* (110) zinc-blende cadmium telluride surface, 13.6 Å thin film: r2SCAN ionization energy 5.5 eV; vs measured: ionisation energy 5.78 eV ((110) face, photothreshold)
* NbWS2Se2 (P-6m2), F substituting for S, 1 in 8: PBE+D3(BJ) density of states within about 0.4 eV of the Fermi level 0.343 states/eV per atom
* NbNiAl2 (I-4m2), (100) surface, 7.5 Å film: PBE density of states within about 0.2 eV of the Fermi level 0.895 states/eV per atom
* orthorhombic manganese selenate (MnSeO4) (Cmcm, orthorhombic), neutral Mn on the Se site, supercell size: 36 atoms, reference: pure elements: PBEsol (remark: not the ground state) formation energy -3.1 eV
* orthorhombic InGa2P3 (Imm2, orthorhombic): PBE calculated band gap 1.3 eV
* (110) CsCl-type SiCo surface (Pm-3m, cubic), 13.8 Å thin film: PBEsol work function 4.9 eV; vs measured: SiCo (P213): work function 4.87 eV (polycrystal)
* monoclinic LuScSi2O7 (C2, monoclinic), F atom occupying an O lattice site (site 3 of 4), substituted fraction x = 1/21: PBE lattice constant a 6.667 Å, lattice constant b 8.856 Å, lattice constant c 4.788 Å, mean distance from the doped site to its 2 nearest neighbours 2.088 Å, change in volume per atom 2.416 %
* (100) orthorhombic CoNiSi2 surface (Pmn21, orthorhombic), 7.9 Å thin film: PBE work function 4.6 eV
* monoclinic ordered GaSe0.75S0.25 (Cm, monoclinic): r2SCAN+D3(BJ)-ATM volume 24 Å³/atom
* trigonal aluminum antimonide (AlSb) (P3m1, trigonal), neutral Al on the Sb site, +1% biaxial (0001) strain, 36-atom supercell, Al-rich conditions: AM05 (remark: doubtful: it includes the strain energy of another functional's geometry) formation energy 2.4 eV
* alpha-diplatinum silicide, Ga atom occupying a Si lattice site, substituted fraction x = 1/8: PBE (remark: doubtful: the cells may differ in a second way, such as a distortion that only some of them made, so their differences needn't come from the stated change) density of states within about 0.4 eV of the Fermi level 0.346 states/eV per atom
* monoclinic HfTaSe4 (C2/m, monoclinic), 2D form, 2-layer slab: r2SCAN+SOC calculated band gap 0.0 eV
* cubic ordered Cs0.75K0.25 (Fm-3m, cubic): r2SCAN density of states within about 0.4 eV of the Fermi level 1.025 states/eV per atom, energy of mixing from Cs and K in the Im-3m structure 2.393 meV/atom
* triclinic ordered Na2ZnSn0.5Ge0.5O4 (P-1, triclinic): MACE-MPA-0+D3(BJ) (machine-learned potential) volume 11 Å³/atom
* orthorhombic GeS (Pnma): optB88-vdW volume 22 Å³/atom; vs measured: volume 20.54 Å³/atom (diffraction)
* cubic Nb4Co4Sn3Pb (P-43m, cubic), Al atom occupying a Sn lattice site, substituted fraction x = 1/6: PBEsol lattice constant a 5.891 Å, mean distance from the doped site to its 4 nearest neighbours 2.496 Å, change in volume per atom -1.066 %
* Cd2Zn2SiGeS8 (C2/m): PBE formation energy -0.4 eV/atom
* Sr3Sn2O7 (Cmcm): r2SCAN formation energy -2.6 eV/atom
* AuPdSn2 (P-3m1), (11-20) surface, 8.5 Å film: r2SCAN+SOC work function 4.5 eV
* (010) orthorhombic ordered In0.5Al0.5N surface (Pna21, orthorhombic), 10.0 Å thin film: PBE+D3 calculated band gap 1.3 eV; vs measured: In0.5Al0.5N (alloy, wurtzite, P63mc): optical gap 2.56 eV (film, sputtered on sapphire, degenerate n-type 10^20-10^21 cm-3, Burstein-Moss shifted)
* tetragonal ordered Cd0.6Hg0.4Se (I-4m2, tetragonal): PBEsol formation energy -0.4 eV/atom
* Ti2Ta2Si3Ge (Pm), In substituting for Ge, 1 in 4: r2SCAN lattice constant a 4.693 Å, lattice constant b 3.504 Å, lattice constant c 7.718 Å, mean distance from the doped site to its 8 nearest neighbours 2.808 Å, change in volume per atom 1.435 %
* cubic ordered Zn0.75Cd0.25Te (P-43m, cubic): LDA (VWN) (remark: doubtful: it includes the strain energy of another functional's geometry) energy of mixing from CdTe and ZnTe in the F-43m structure 9.802 meV/atom
* SnGeSe2 (Pmc21), sheet, 1 layer: LDA (remark: doubtful) electron affinity 4.0 eV
* cubic Ge3As4 (P-43m, cubic): PBE shear modulus (Hill average) 28.33 GPa, Young's modulus (Hill average) 71.03 GPa, elastic constant C11 78.30 GPa, elastic constant C12 32.88 GPa, elastic constant C44 32.85 GPa, Poisson's ratio (Hill average) 0.254
* cubic magnesia (MgO) (Fm-3m, cubic), (001) facet, 10.6 Å thin film: PBE calculated band gap 3.6 eV; vs measured: bulk MgO (Fm-3m): band gap 7.8 eV (direct)
* (001) C54 titanium disilicide surface, 6.4 Å thin film: PBEsol surface energy 2.2 J/m2
* (10-11) rhombohedral AgAl4 surface (R-3m, rhombohedral), 7.5 Å thin film: PBEsol calculated band gap 0.0 eV
* (11-20) rhombohedral B2CS surface (R3m, rhombohedral), 8.7 Å thin film: WC calculated smallest direct gap 0.949 eV
* LaYO3 (P-3m1), (11-20) surface, 7.5 Å film: LDA mean distance to the nearest neighbour 2.201 Å, distance between the film's outermost nuclei 5.973 Å, shortest distance between two atoms 2.086 Å
* ordered Sn0.5Si0.5S0.5Te1.25Se0.25, 2D form: PET-OMat-S (machine-learned potential) energy of mixing from SnSiSSe3 and SnSiSTe3 as such sheets -1.347 meV/atom
* rhombohedral Li6AgZn (R-3m, rhombohedral), neutral Li self-interstitial, supercell size: 32 atoms, reference: pure elements: PET-OMAD-S (machine-learned potential) formation energy 0.9 eV